Computed values

Ga3Po2Br5 in P1 by r2SCAN+rVV10 → net magnetic moment μ 0.00 μ_B/atom
SbCl5 in P63/mmc by r2SCAN+rVV10 → net magnetic moment μ 0.00 μ_B/atom
Tl5BiGe2I12 in R3 by optB86b-vdW → net magnetic moment μ 0.00 μ_B/atom
Li2CdGeO4 in I-4 by r²SCAN → net magnetic moment μ 0.00 μ_B/atom
Nb2Te6I in P21/c by r2SCAN+rVV10 → net magnetic moment μ 0.00 μ_B/atom
Pb2HgBr6 in P-1 by rev-vdW-DF2 → net magnetic moment μ 0.00 μ_B/atom
Nd2Ti3O9 in C2/c by r²SCAN (remark: 4f moments left out) → net magnetic moment μ 0.00 μ_B/atom
RbBiTi2O6 in Amm2 by r²SCAN → net magnetic moment μ 0.00 μ_B/atom
Ba4BiNTe in I4mm by r2SCAN+rVV10 → net magnetic moment μ 0.00 μ_B/atom
Ti2NbIn in P4/mmm by r²SCAN (remark: the magnetic order is undecided) → net magnetic moment μ 0.00 μ_B/atom
PbHfF6 in Cmme by r²SCAN → net magnetic moment μ 0.00 μ_B/atom
KCuH2 in I-42d by r²SCAN → net magnetic moment μ 0.00 μ_B/atom
RaAg2Tl in Cmcm by r²SCAN → net magnetic moment μ 0.00 μ_B/atom
Ba3GeTe in Pnma by r²SCAN → net magnetic moment μ 0.00 μ_B/atom
BaNiHfSe3 in Cmcm by r2SCAN+rVV10 → net magnetic moment μ 0.00 μ_B/atom
LiMo2S4 in I4122 by r²SCAN (remark: the magnetic order is undecided) → net magnetic moment μ 0.00 μ_B/atom
ScMoC2 in R-3m by r²SCAN → net magnetic moment μ 0.00 μ_B/atom
OsRhAl2 in P4/mmm by r²SCAN → net magnetic moment μ 0.00 μ_B/atom
Ba2Sc2Ge2O in I4/mmm by r2SCAN+rVV10 → net magnetic moment μ 0.00 μ_B/atom
RbLiPb2Te3 in R3m by r²SCAN → net magnetic moment μ 0.00 μ_B/atom
NaAcSb2S in P4/nmm by r2SCAN+rVV10 → net magnetic moment μ 0.00 μ_B/atom
KInC4 in P6/mmm by r2SCAN+rVV10 → net magnetic moment μ 0.00 μ_B/atom
SnF2 in P4/mbm by r2SCAN+rVV10 → net magnetic moment μ 0.00 μ_B/atom
K2Mo2O7 in P21/c by r²SCAN → net magnetic moment μ 0.00 μ_B/atom
Hf3TaAg2 in P4mm by r²SCAN → net magnetic moment μ 0.00 μ_B/atom
TeSeO4 in P42/m by r²SCAN → net magnetic moment μ 0.00 μ_B/atom
CaGeP2Se6 in P21 by r²SCAN → net magnetic moment μ 0.00 μ_B/atom
LiGdReH6 in R3m by r²SCAN (remark: the magnetic order is undecided) → net magnetic moment μ 0.89 μ_B/atom
BeTiO3 in Amm2 by r²SCAN → net magnetic moment μ 0.00 μ_B/atom
YbCo2Si2 in I4/mmm by r²SCAN (remark: the magnetic order is undecided) → net magnetic moment μ 0.07 μ_B/atom; vs lab value: saturation moment per atom = 0.28 μB (in a saturating field, along a, 0.05 K, Faraday magnetometry)
RbYI3 in P63/mmc by r2SCAN+rVV10 → net magnetic moment μ 0.00 μ_B/atom
CsScH4 in P4/mmm by r2SCAN+rVV10 → net magnetic moment μ 0.00 μ_B/atom